Calculated properties

formula  space group  case  theory  remark  maximum zone-center phonon frequency (no LO-TO splitting) [cm^-1]  experiment
Sc2GaZn  No. 225  -  PET-OMat-S (machine-learned potential)  without LO-TO splitting  226  -
YPo  No. 225  -  SOGGA11  without LO-TO splitting  149  -
Ni2Co3Ga  No. 65  -  PET-OMat-S (machine-learned potential)  without LO-TO splitting  267  -
YAuO2  No. 194  +0.5% isotropic strain within the (0001) plane  DFT-PBEsol  without LO-TO splitting  683  -
Ti2InGe  No. 123  -  DFT-PBEsol  without LO-TO splitting  280  -
In2Ga3NSb4  No. 160  -  MACE-MPA-0 (machine-learned potential)  without LO-TO splitting  541  -
ZrSiS  P4/nmm  -3% biaxial strain in the (110) plane  PET-OMat-S+D3(BJ) (machine-learned potential)  without LO-TO splitting  432  unstrained ZrSiS (tetragonal PbFCl-type, P4/nmm): highest zone-centre phonon = 347 cm⁻¹ (single crystal, 300 K, Raman spectroscopy)
Cu2In3Si2  No. 12  -  PET-MAD-S 1.6 (machine-learned potential)  without LO-TO splitting  304  -
LuHfZr2N4  No. 10  -  DFT-PBEsol  without LO-TO splitting  561  -
Li2KICl2  No. 121  -  PET-MAD-S 1.6 (machine-learned potential)  without LO-TO splitting  385  -
Ti2WAl  No. 123  -  PET-MAD-S 1.6 (machine-learned potential)  without LO-TO splitting  319  -
Pb4CdS3Se2  No. 160  -  SevenNet-l3i5 (machine-learned potential)  without LO-TO splitting  229  -